crystal & space group & case & observed & functional & remark & maximum zone-center phonon frequency (no LO-TO splitting) [cm^-1] \\
\hline
cubic BaSnO$_{3}$ & #221 & +1.2% biaxial strain parallel to (110) & BaSnO3 (cubic perovskite, Pm-3m): highest zone-centre phonon = 723 cm⁻¹ (single crystal, LO3 mode, flux-grown, far-IR spectroscopy) & PET-OMAD-S (machine-learned potential) & without LO-TO splitting & 597 \\
Ga$_{2}$AlP$_{3}$ & #119 & -2.4% biaxial strain parallel to (001), zero out-of-plane strain & - & PET-MAD-S 1.6 (machine-learned potential) & without LO-TO splitting & 471 \\
ordered GaTe$_{0.5}$S$_{0.5}$ & #166 & - & - & PET-OMat-S (machine-learned potential) & without LO-TO splitting & 142 \\
NiAl$_{2}$ & #164 & ε_[0001] = -1.6%, uniaxial & - & EAM (force field) & without LO-TO splitting & 341 \\
B2 AuMg & - & - & - & GGA-PBE & without LO-TO splitting & 189 \\
BaSi2 & P-3m1 & on the lattice of CaSi2 & BaSi2 (orthorhombic, Pnma): highest zone-centre phonon = 486 cm⁻¹ (film, Raman microscopy) & MACE-MPA-0 (machine-learned potential) & without LO-TO splitting & 487 \\
InS & - & 2D sheet & - & SevenNet-0 (machine-learned potential) & without LO-TO splitting & 296 \\
1T-HfSe2 & P-3m1 & -0.5% uniaxial strain along [11-20] & - & PET-OMat-S+D3(BJ) (machine-learned potential) & without LO-TO splitting & 222 \\
HfSSe & #156 & - & - & LDA & without LO-TO splitting & 305 \\
Hf$_{4}$CN$_{3}$ & #47 & - & - & SevenNet-l3i5 (machine-learned potential) & without LO-TO splitting & 606 \\
NbSe2 & - & sheet, -0.75% biaxial strain in its plane & - & r²SCAN & without LO-TO splitting & 300 \\
CuAlS$_{2}$ & #194 & same cell size and shape as CuGaS$_{2}$ & unstrained CuAlS2 (I-42d): highest zone-centre phonon = 446 cm⁻¹ (single crystal, 300 K, Raman scattering) & GGA-PBEsol & without LO-TO splitting & 478 \\